DFT results

1. orthorhombic HfZr2N3 (space group Immm): DFT (PBE) calculated band gap 0.0 eV
2. rhombohedral ScIn2GaO6 (space group R3), -2.4% [11-20] uniaxial strain: rSCAN calculated band gap 3.2 eV
3. cubic LiPdGa2 (space group Fm-3m): DFT (PBE) calculated band gap 0.0 eV
4. hexagonal HfMo2N3 (space group P63/mmc): DFT (PBEsol) calculated band gap 0.0 eV
5. monoclinic cadmium metasilicate (CdSiO3) (space group Cm), with the lattice vectors of ZnSiO3: r2SCAN meta-GGA calculated band gap 0.9 eV; vs lab value: unstrained CdSiO3 (P21/c): band gap = 5.1 eV (powder, 10 K, synchrotron UV-VUV luminescence excitation edge)
6. tetragonal aluminium phosphate (AlPO4) (space group I-4): GLLB-SC calculated band gap 10.3 eV; vs lab value: AlPO4 (phase not stated): optical gap = 8.1 eV
7. Co2HfV2 (space group I4/mmm): TPSS calculated band gap 0.0 eV
8. rhombohedral Sc3GaO6 (space group R32), ordered, space group R32, 50% unlike pairs: DFT (PBE) calculated band gap 3.5 eV